Simulation summary

LuRu (space group Pm-3m, No. 221)
functional: r2SCAN
mean atomic volume: 18 Å³/atom
lab value: volume = 18.45 Å³/atom (diffraction)

K2GeAs2 (space group Ibam, No. 72)
functional: r²SCAN+rVV10
mean atomic volume: 30 Å³/atom
lab value: volume = 30.58 Å³/atom (diffraction)

alpha-RuP4
functional: r2SCAN
mean atomic volume: 15 Å³/atom
lab value: RuP4 (P-1): volume = 15.44 Å³/atom (diffraction)

YbZnGaH (space group P4/nmm, No. 129)
functional: PBE
mean atomic volume: 16 Å³/atom

LaRh3Ga2 (space group P6/mmm, No. 191)
functional: PBE
mean atomic volume: 18 Å³/atom

NbP (space group Fm-3m)
functional: r2SCAN
mean atomic volume: 16 Å³/atom

Ba5As3 (space group P6_3/mcm, No. 193)
functional: r²SCAN+rVV10
mean atomic volume: 37 Å³/atom

Na2AgAs (space group Cmcm, No. 63)
functional: r2SCAN
mean atomic volume: 23 Å³/atom
lab value: Na2AgAs (C2221): volume = 22.60 Å³/atom (diffraction)

Pb2MgReO6 (space group Fm-3m)
functional: r2SCAN
mean atomic volume: 13 Å³/atom

Cu3PS4 (space group Pmn2_1, No. 31)
functional: r²SCAN+rVV10
mean atomic volume: 17 Å³/atom
lab value: volume = 17.52 Å³/atom (diffraction)

BiCl (space group C2/m)
functional: PBE+D3
mean atomic volume: 31 Å³/atom

ordered Mg0.5Zn0.5Ni (space group I4/mmm, No. 139)
functional: r2SCAN
mean atomic volume: 12 Å³/atom

Na5PbH (space group C2/m, No. 12)
functional: r2SCAN
mean atomic volume: 26 Å³/atom

PtTe (space group R-3m, No. 166)
functional: optB86b-vdW
mean atomic volume: 23 Å³/atom
lab value: volume = 22.65 Å³/atom (diffraction)

Sc3Al2C2O2N (space group R-3m)
functional: r2SCAN
mean atomic volume: 12 Å³/atom

LiPdTe (space group P4/nmm, No. 129)
functional: r2SCAN
mean atomic volume: 20 Å³/atom